Computed values

With r2SCAN meta-GGA, we obtain for tetragonal W3B2 (space group P4/mbm, no. 127) a B0 of 350 GPa. Calculations on SiCl2 (space group Pnma) with r2SCAN+rVV10 yield a B0 of 12 GPa. Calculations on triclinic BaSbF7 (space group P-1, no. 2) with r2SCAN meta-GGA yield a theoretical bandgap energy of 4.34 eV. Calculations on defect chalcopyrite HgAl2S4 with an optimally tuned hybrid (PBE-based) yield an optimally tuned short-range exact-exchange fraction of 32.1 % and a quadratic spread of the Wannier function used to tune the functional of 1.93 Å². With HSE06 hybrid DFT, we obtain for monoclinic Na6CrO4(O2)2 (space group P21/m, no. 11) a theoretical bandgap energy of 1.44 eV. Calculations on LaGeSbO6 (space group P312) with HSE06 hybrid DFT yield a theoretical smallest valence-to-conduction band separation at the same k-point of 5.80 eV, a theoretical energy gap including spin-orbit interaction of 5.61 eV, a mass density of 6.00 g cm⁻³ and a signed distance to the hull of all other phases (positive above) of -42 meV/atom. With r2SCAN meta-GGA, we obtain for the (221) surface plane of orthorhombic NaTi2N3 (space group Cmc21, no. 36) a surface formation energy of 1.64 J/m2. Calculations on triclinic Ni7Co2O10 (space group P-1, no. 2) with r2SCAN+U yield a heat of formation of -1.17 eV per atom. With r2SCAN meta-GGA, we obtain for an interstitial H atom (H(i)) in tetragonal ordered NiGe0.5Si1.5 (space group P-4m2, no. 115) an E_bind (single H interstitial) of -1.51 eV, a lattice volume expansion due to a single hydrogen interstitial of 7.4 Å^3 and a total magnetic moment of the cell with one extra H atom relative to the pristine cell of 0.00 Bohr magnetons. With r2SCAN meta-GGA, we obtain for Fe3C (space group P6322) a mass density of 7.34 g cm⁻³, a signed distance to the hull of all other phases (positive above) of 148 meV/atom, a cohesive energy per atom of 5.25 eV per atom and a Fermi-level density of states of 0.57 per eV per atom. In the lab, Fe3C (Pnma) shows a density of 7694 kg/m³ (298 K). With r2SCAN meta-GGA, we obtain for the (10-11) surface plane of rhombohedral Sc2ZrRe5 (space group R-3m, no. 166) a vacuum work function of 3.82 eV. Calculations on cation-ordered orthorhombic zinc titanium nitride with r2SCAN meta-GGA yield a modulus of rigidity (G) of 61 GPa and a Young's modulus (Y) of 163 GPa. With r2SCAN meta-GGA, we obtain for monoclinic K2Sb4O11 (space group C2/m, no. 12) a theoretical bandgap energy of 2.84 eV. Calculations on orthorhombic Y2AgSe (space group Cmcm, no. 63) with r2SCAN meta-GGA yield a cell volume per atom of 24.5 Å³/atom. Calculations on tetragonal RbAlF4 (rubidium tetrafluoroaluminate) (space group P4/mbm, no. 127) with r2SCAN+rVV10 yield a cell volume per atom of 13.4 Å³/atom. When RbAlF4 (P4/mbm) is measured, the volume is 13.74 Å³/atom (diffraction). With r2SCAN meta-GGA, we obtain for orthorhombic Al2TaMo2N6 (space group Cmcm, no. 63) a heat of formation of -1.04 eV per atom. Calculations on the (120) surface plane of orthorhombic Co5Si (space group Pmmn, no. 59) with r2SCAN meta-GGA yield a surface formation energy of 2.21 J/m2. Calculations on monoclinic Zn2P2S6 (zinc hexathiohypodiphosphate) (space group C2/m, no. 12) with HSE06 hybrid DFT yield a theoretical smallest valence-to-conduction band separation at the same k-point of 3.57 eV. With r2SCAN meta-GGA, we obtain for the (221) surface plane of monoclinic Li10BaLa4Al4SiO20 (space group Cm, no. 8) a surface formation energy of 1.28 J/m2. With r2SCAN+rVV10, we obtain for triclinic Na3AuTe2Br12 (space group P-1, no. 2) a heat of formation of -0.81 eV per atom. With r2SCAN+rVV10, we obtain for cubic CoS (cobaltous sulfide) (space group F-43m, no. 216) a modulus of rigidity (G) of 36 GPa and a Young's modulus (Y) of 93 GPa. Calculations on triclinic Co8Ge13Te11 (space group P1, no. 1) with r2SCAN meta-GGA yield a mass density of 7.12 g cm⁻³, a signed distance to the hull of all other phases (positive above) of 28 meV/atom and a cohesive energy per atom of 3.64 eV per atom. Calculations on monoclinic Ni4Zn3Sn (space group C2/m, no. 12) with r2SCAN meta-GGA yield a modulus of rigidity (G) of 45 GPa and a Young's modulus (Y) of 124 GPa. Calculations on the (110) surface of Cu2SiO3 (space group P-42m) with r2SCAN meta-GGA (remark: may be polar) yield a surface formation energy of 0.95 J/m2. Calculations on monoclinic Rb2GdYO4 (space group P2/m, no. 10) with r2SCAN+rVV10 yield a B0 of 89 GPa. Calculations on monoclinic ordered Mg0.8Zn0.2O (space group C2/m, no. 12) with r2SCAN meta-GGA yield a mass density of 4.32 g cm⁻³, a signed distance to the hull of all other phases (positive above) of 18 meV/atom and a cohesive energy per atom of 4.94 eV per atom. With r2SCAN+rVV10, we obtain for the (101) surface plane of triclinic Cs4ZnSe3 (space group P-1, no. 2) a surface formation energy of 0.20 J/m2. Calculations on the (11-21) surface of V5Ge3 (space group P63/mcm) with r2SCAN meta-GGA yield a surface formation energy of 1.93 J/m2. Calculations on Li3YI6 (space group C2) with r2SCAN meta-GGA yield a heat of formation of -1.46 eV per atom. Calculations on tetragonal Li2Ni2Al3 (space group I4/mmm, no. 139) with r2SCAN meta-GGA yield a mass density of 3.71 g cm⁻³, a signed distance to the hull of all other phases (positive above) of 32 meV/atom, a cohesive energy per atom of 3.76 eV per atom and a Fermi-level density of states of 0.30 per eV per atom. With r2SCAN meta-GGA, we obtain for rhombohedral Hf3Pb2N2 (space group R-3m, no. 166) a mass density of 12.54 g cm⁻³, a cohesive energy per atom of 5.95 eV per atom and a Fermi-level density of states of 0.441 per eV per atom. With r2SCAN meta-GGA, we obtain for the (211) surface plane of tetragonal Ni8Si (space group I4/mmm, no. 139) a vacuum work function of 4.43 eV.